First-principles data

Within LDA, an ultrathin sheet of chromium diselenide (remark: not the ground state) is found to have a net magnetic moment of 0.64 μB per atom.

cubic ZnN₂O₆ (Pa-3) (uniaxial [110] strain of -1.6%) was studied in PBEsol, where its volume equals 11.6 Å³ per atom.

Within r²SCAN, layered lithium chromium oxide (R-3m) (remark: not the ground state) is found to have a hole mass (harmonic mean over directions) of 3.497 m_e and a largest spin moment on one atom of 2.871 μB. As measured, LiCrO2 (R-3m) has an ordered moment of 2.68 μB (for Cr, give or take 0.13).

Within RPA@r2SCAN, CaZn (Pm-3m) is found to have a formation energy of -0.18 eV per atom.

monoclinic HfMnAu₆ intermetallic (C2/m) was studied in r2SCAN+rVV10, where its calculated band gap equals 0.00 eV.

Within r2SCANh, trigonal In₂Al₄As₅Bi (P3m1) (biaxially strained by -1.5% in the (0001) plane) is found to have a calculated smallest direct gap of 0.685 eV.

Within LDA, cubic WRhCoCu intermetallic (F-43m) is found to have a density of states within about 0.2 eV of the Fermi level of 0.967 states/eV per atom and a mean Fermi velocity of 2.149 10⁵ m/s.

Heusler TiRu2Al (Fm-3m) was studied in HSE06, where its formation energy equals -0.97 eV per atom.

Within LDA, cubic SrCaZrVO₆ (F-43m) is found to have a density of states within about 0.2 eV of the Fermi level of 0.358 states/eV per atom, a spin polarisation near the Fermi level of 51.66 % and a largest spin moment on one atom of 0.695 μB.

Ni3CoPt4 (C2/m) was studied in optPBE-vdW, where its density of states within about 0.2 eV of the Fermi level equals 1.284 states/eV per atom, its spin polarisation near the Fermi level equals -46.19 % and its largest spin moment on one atom equals 1.879 μB.

trigonal zirconium tin platinum sulfide (ZrSnPtS₆) (P3m1) (biaxially strained by +1% in the (0001) plane) was studied in revTPSS, where its hole mass (harmonic mean over directions) equals 2.307 m_e.

Within r²SCAN, orthorhombic Y₄PdPtAl₂ intermetallic (Pmm2) is found to have a volume of 23.6 Å³ per atom.

Within LDA, LiHfRhGe (F-43m) is found to have a calculated band gap of 1.69 eV.

Within rVV10, triclinic C₂₂H₂₄S₂ (P-1) (remark: doubtful) is found to have a hole mass (harmonic mean over directions) of 3.134 m_e.

Within PBEsol, Nb3Ru4Ti (I4/mmm) is found to have an elastic constant C33 of 329.9 GPa, an elastic constant C44 of 80.63 GPa, a Poisson's ratio (Hill average) of 0.351, a longitudinal speed of sound in a polycrystal of 5.989 km/s, a transverse speed of sound in a polycrystal of 2.865 km/s and an elastic Debye temperature of 387.7 K.

Within r²SCAN, tetragonal lithium uranium oxide (Li₄UO₅) (I4/m) is found to have a calculated smallest direct gap of 2.388 eV.

V4Mo3Mn (P4/mmm) was studied in r²SCAN, where its formation energy equals -0.10 eV per atom.

Within HSE06, hexagonal LaZnIn intermetallic (P6₃mc) is found to have a calculated band gap of 0.00 eV.

Within PET-OMat-S (machine-learned potential), tetragonal Mn₂CoPt intermetallic (P4/mmm) is found to have a bulk modulus of 173 GPa.

Within MGGAC, rhombohedral Ca₄P₂BrI (R-3m) is found to have a hole mass (harmonic mean over directions) of 0.858 m_e.

Within r²SCAN, full-Heusler TiFe₂Si (at the lattice parameters of TiFe₂Ge) is found to have a largest spin moment on one atom of 0.000 μB, a Poisson's ratio (Hill average) of 0.206, a longitudinal speed of sound in a polycrystal of 7.800 km/s, a transverse speed of sound in a polycrystal of 4.744 km/s and an elastic Debye temperature of 685.1 K.

Within HSE06, triclinic C₁₆Co₂F₂₄S₈ (P-1) is found to have a calculated band gap of 1.60 eV.

Ta3Nb5N8 (P-6m2) (P-6m2 order with 6% unlike pairs) was studied in r²SCAN, where its volume equals 10.8 Å³ per atom.

Within r²SCAN, Cd5S3SeTe (R3m) (at 2 GPa) is found to have a change in volume of -2.591 %.